DFT results

When AlB2-type tantalum diboride (at 6 GPa) is calculated with DFT (PBEsol), the electronic DOS in a window of about ±0.2 eV centered on the Fermi energy is 0.325 states/eV per atom, the average Fermi velocity is 9.006 10⁵ m/s, the G_VRH is 228.8 GPa, the polycrystalline Young's modulus (Hill) is 561.9 GPa, the C11 is 673.8 GPa and the C12 is 155.3 GPa. In the lab, TaB2 (P6/mmm) at ambient pressure shows a shear modulus of 228 GPa (powder) and a Young's modulus of 478 GPa (ceramic, 298 K, extrapolated to zero porosity).

We ran DFT (r2SCAN) on L12 AuCu3 [#221] and found that its electronic DOS in a window of about ±0.2 eV centered on the Fermi energy is 0.277 states/eV per atom.

We ran DFT (PBEsol) on ZrRuNiSi2 [#119] and found that its electronic DOS in a window of about ±0.2 eV centered on the Fermi energy is 0.474 states/eV per atom.

We ran DFT (PBE) on rhombohedral antimony (at 0.5 GPa) (remark: doubtful) and found that its electronic DOS in a window of about ±0.2 eV centered on the Fermi energy is 0.066 states/eV per atom.

We ran DFT (PBEsol) on Ni2AgGe [#225] and found that its electronic DOS in a window of about ±0.2 eV centered on the Fermi energy is 0.583 states/eV per atom, its average Fermi velocity is 5.642 10⁵ m/s, its G_VRH is 9.21 GPa, its polycrystalline Young's modulus (Hill) is 27.17 GPa, its C11 is 180.5 GPa and its C12 is 172.3 GPa.

When HfZr2CN2 [#156] is calculated with DFT (PBEsol), the electronic DOS in a window of about ±0.2 eV centered on the Fermi energy is 0.285 states/eV per atom, the G_VRH is 178.8 GPa, the polycrystalline Young's modulus (Hill) is 436.9 GPa, the C11 is 493.7 GPa, the C12 is 133.5 GPa and the C13 is 160.3 GPa.

When hcp Y [P63/mmc] is calculated with DFT (PBE), the electronic DOS in a window of about ±0.2 eV centered on the Fermi energy is 1.994 states/eV per atom and the average Fermi velocity is 2.674 10⁵ m/s.

We ran vdW-DF-cx on TiNbC [#156] and found that its electronic DOS in a window of about ±0.2 eV centered on the Fermi energy is 0.943 states/eV per atom and its average Fermi velocity is 2.683 10⁵ m/s.

We ran DFT (r2SCAN) on Pd2AgSn [#187] and found that its electronic DOS in a window of about ±0.2 eV centered on the Fermi energy is 0.334 states/eV per atom, its average Fermi velocity is 7.139 10⁵ m/s, its intraband plasma frequency ω_p (isotropic average) is 5.805 eV, its in-plane Drude plasma frequency is 6.208 eV, its Drude plasma energy ħω_p along the c axis is 4.900 eV and its ⟨ρλ⟩ (orientational average) is 13.05 10⁻¹⁶ Ω m².

When V3Ge [#223] (on the lattice of V3Sn) is calculated with DFT (PBEsol), the electronic DOS in a window of about ±0.2 eV centered on the Fermi energy is 1.520 states/eV per atom.

When rock-salt zirconium carbide [#225] (+0.75% biaxial strain in the (001) plane) is calculated with rev-vdW-DF2, the electronic DOS in a window of about ±0.2 eV centered on the Fermi energy is 0.153 states/eV per atom, the average Fermi velocity is 5.577 10⁵ m/s, the energy relative to the unstrained structure is 2.403 meV/atom and the ⟨σ_∥⟩ (tension positive) is 3.932 GPa.

When Hf2ZrC2N [#164] (on the lattice of Hf2TaC2N) is calculated with DFT (r2SCAN), the electronic DOS in a window of about ±0.2 eV centered on the Fermi energy is 0.148 states/eV per atom.